## ordered ZnS0.5Se0.5(11-20) in P3m1, 9.9-Å-thick slab
HSE06+D3(BJ)-ATM results
calculated bandgap: 3.2 eV

## Hf5Zr in P-6m2
DFT-PBEsol results
density of states N(E) averaged over approximately EF ± 0.4 eV: 0.911 states/eV per atom

## TaWS2Se2 in P3m1, Cl-for-S substitution (Cl_S) (next to 3 W), 1 of 8 replaced
r2SCAN+D3(BJ) results
lattice parameter a: 3.313 Å
unit cell dimension c: 12.46 Å
mean dopant–neighbour distance over the 3 closest atoms: 2.508 Å
relative change in volume per atom: -1.267 %

## CdCl2-type CdBr2, 2D sheet, 2-layer stack
DFT (LDA) results
electron affinity (EA): 4.3 eV

## SrLaGaO4(1 0 0) in I4mm, 9.6-Å-thick slab
DFT-PBE results
electron affinity (EA): 1.6 eV

## Cd2Mn3Te5(11-20) in R3m, 4.5-Å-thick slab
DFT-PBE results
remark: not the ground state
ionization energy: 4.6 eV

## ordered Hf0.5Zr0.5H2 in Imma, Ta-for-Zr substitution (Ta_Zr) (site 2 of 2), 1 of 4 replaced
r2SCAN+rVV10 results
density of states N(E) averaged over approximately EF ± 0.4 eV: 0.245 states/eV per atom

## TiNb3Al2C2 in P3m1, neutral vacant Nb site (Va_Nb) (site 2 of 3), 32-atom simulation cell
DFT-r2SCAN results
density of states N(E) averaged over approximately EF ± 0.4 eV: 0.314 states/eV per atom

## Sn3SSe5 in Cm, 2D sheet, 1L
MACE-MPA-0+D3(BJ) (machine-learned potential) results
enthalpy of formation: -0.3 eV/atom

## 1T-PtSe2 in P-3m1, Sb-for-Se substitution (Sb_Se), 1-in-18 doping, with -2% equibiaxial strain parallel to (0001)
PBE+D3(BJ) results
remark: doubtful: the average over energy may be far from the value at the Fermi level itself, and can even change the other way
density of states N(E) averaged over approximately EF ± 0.4 eV: 0.264 states/eV per atom

## VSn2MoO8 in Imm2
LAK results
remark: doubtful: it includes the strain energy of another functional's geometry
ΔH_mix relative to V3MoO8 (Immm) and Sn3MoO8 (Immm): -37.56 meV per atom

## Ba2IrO4, film with its surfaces parallel to the (001) planes, film thickness ~13 Å, plane indexed on the ordered lattice, Sr replacing the outermost Ba atoms
DFT (LDA) results
mean nearest-neighbor separation: 2.171 Å
vertical height h between the lowest and highest atoms: 10.55 Å
distance from a substituent to the closest unsubstituted atom of the slab: 2.598 Å

## alpha-LiGaO2(11-20) in R-3m, 7.3-Å-thick slab
DFT-PBEsol results
mean nearest-neighbor separation: 1.929 Å
film thickness t from the outermost nuclear positions: 5.819 Å
separation of the closest pair of atoms: 1.832 Å

## PtNiZn2 in Pmmm
revPBE results
density of states N(E) averaged over approximately EF ± 0.2 eV: 0.255 states/eV per atom

## B3 AlSb(1 1 0), 6.5-Å-thick slab
RPBE+D3 results
remark: doubtful: it includes the strain energy of another functional's geometry
specific surface energy: 0.7 J/m^2

## CdSb-type ZnSb
PBE0@PBE results
calculated direct band gap: 1.526 eV

## In9AlGa2N12 in P31m
DFT-PBEsol results
ΔH_mix relative to In3AlN4 (P3m1) and In3GaN4 (P3m1): -0.424 meV per atom

## TiTaTe4 in P-3m1, Zr-for-Ti substitution (Zr_Ti), 1 of 4 replaced
rev-vdW-DF2 results
density of states N(E) averaged over approximately EF ± 0.4 eV: 0.553 states/eV per atom

## Ga2AlAs2Sb(11-20) in P3m1, 10.3-Å-thick slab
DFT-HSE06 results
electron affinity (EA): 4.0 eV

## ordered GaP0.5As0.5 in C2
DFT-r2SCAN results
calculated bandgap: 1.5 eV
experimental value: GaP0.5As0.5 (alloy, F-43m): band gap = 2.0 eV (300 K)

## CsKPtCl3Br3(11-20) in R3m, 15.0-Å-thick slab
HSEsol results
calculated bandgap: 2.8 eV

## TiMo in Cmmm
DFT-PBE results
density of states N(E) averaged over approximately EF ± 0.2 eV: 1.223 states/eV per atom
avg. Fermi velocity vF: 4.360 10⁵ m/s

## Sn3PtTe8(10-10) in P-3m1, 7.4-Å-thick slab
DFT-r2SCAN results
remark: doubtful: it includes the strain energy of another functional's geometry
specific surface energy: 0.3 J/m^2

## FePt2Ni in P4/mmm, neutral vacant Fe site (Va_Fe), 32-atom simulation cell
DFT-PBEsol results
mean radial shift ⟨Δr⟩ of the defect's first neighbours (negative if inward): -0.007 Å
greatest distance moved by any host atom: 0.030 Å

## ZrS2, 2D sheet
DFT-PBE results
electron affinity (EA): 5.3 eV

## ZrTaIr2Si2 in Pmn21, neutral vacant Zr site (Va_Zr), vs. pure elements, 24 atoms/cell
DFT-PBE results
defect formation enthalpy ΔHf: 4.0 eV

## Hf4CN in Cmmm
DFT-PBE results
enthalpy of formation: -1.0 eV/atom

## GeHfO4 in P63mc
DFT-r2SCAN results
lattice parameter a: 5.974 Å
unit cell dimension c: 9.749 Å
calculated density: 3.474 g cm⁻³
mean nearest-neighbor separation: 1.766 Å
separation of the closest pair of atoms: 1.735 Å

## BiCuSeO in P4/nmm, (100) surface, 7.9 Å film
RPBE results
remark: doubtful: it includes the strain energy of another functional's geometry
specific surface energy: 0.2 J/m^2

## BaSr, (010) film, about 13 Å thick ({110} on the underlying cubic axes), with La for the outermost Ba
DFT-PBE results
work function φ: 2.7 eV

## InGaO3 in R32
DFT-PBE results
incompressibility: 172 GPa

## ordered Ge0.5Si0.5O2(1 1 0) in C2221, 5.0-Å-thick slab
DFT-PBEsol results
ionization energy: 8.5 eV